Simulation summary

Compound & Space group & Case & Theory & Remark & Result & expt. \\
\hline
LuTaO4 & P-4m2 & - & PBE & - & mass density 10.14 g cm⁻³; average nearest-neighbor distance ⟨dNN⟩ 2.079 angstrom; cell length a 3.570 angstrom; mean bond length between the Lu site and its 4 nearest neighbours 2.147 angstrom & LuTaO4 (phase not stated): density 9.75 g/cm³ \\
hexagonal intermetallic CdZn₂ & P6/mmm & - & PBEsol & - & mass density 8.002 g cm⁻³; average nearest-neighbor distance ⟨dNN⟩ 2.659 angstrom; cell length a 4.357 angstrom; lattice constant c 3.069 angstrom; mean bond length between the Cd site and its 14 nearest neighbours 2.964 angstrom & - \\
CoCuSn2 & P-6m2 & -2% uniaxial strain along [11-20] & LDA & - & electronic density of states near the Fermi level (within about 0.2 eV) 0.714 states/eV per atom; strain-induced change in total energy 2.080 meV atom⁻¹; σ (uniaxial, tension positive) -1.811 GPa & - \\
tetragonal Pd₅CaSe (palladium calcium selenide) & P4/mmm & - & MACE-MPA-0 (machine-learned potential) & - & lowest optical phonon frequency at Γ (imaginary shown as negative) 77.11 cm-1 & - \\
trigonal ordered Ga₀.₃₇₅Al₀.₆₂₅As & P3m1 & +2.4% biaxial strain in the (11-20) plane & PBEsol & - & directional harmonic mean hole mass ⟨1/mh*⟩⁻¹ 0.143 m0 & - \\
cubic PtSe (platinum selenide) & F4̄3m & - & SCAN & - & electronic density of states near the Fermi level (within about 0.2 eV) 0.815 states/eV per atom; average vF 6.791 10⁵ m/s & - \\
tetragonal KTlF₄ (potassium thallium fluoride) & I4/mcm & - & PBE & - & mass density 5.329 g cm⁻³; cell length a 5.637 angstrom; lattice constant c 12.53 angstrom & KTlF4 (P31): density 5.65 g/cm³ (measured density) \\
CrMnAs2 & Pmc21 & - & PBEsol & - & magnetic moment per atom 0.76 μB/atom & - \\
L10 NiCu & - & - & PBE & - & average vF 2.849 10⁵ m/s & - \\
cubic NiSi₂ (nickel silicide) & Fm3̄m & at 3 GPa & PBE & - & V/N 13.2 A^3/atom & NiSi2 (Fm-3m) at ambient pressure: volume 13.17 Å³/atom (diffraction) \\
TaNb6P7 & P-6m2 & - & PET-MAD-S 1.6 (machine-learned potential) & without LO-TO splitting & highest phonon wavenumber at q = 0 (without LO–TO splitting) 403 cm-1 & - \\
orthorhombic ordered Si₀.₅Ge₀.₅ & Amm2 & +1.2% biaxial strain in the (100) plane & PBE & - & V/N 22.5 A^3/atom & - \\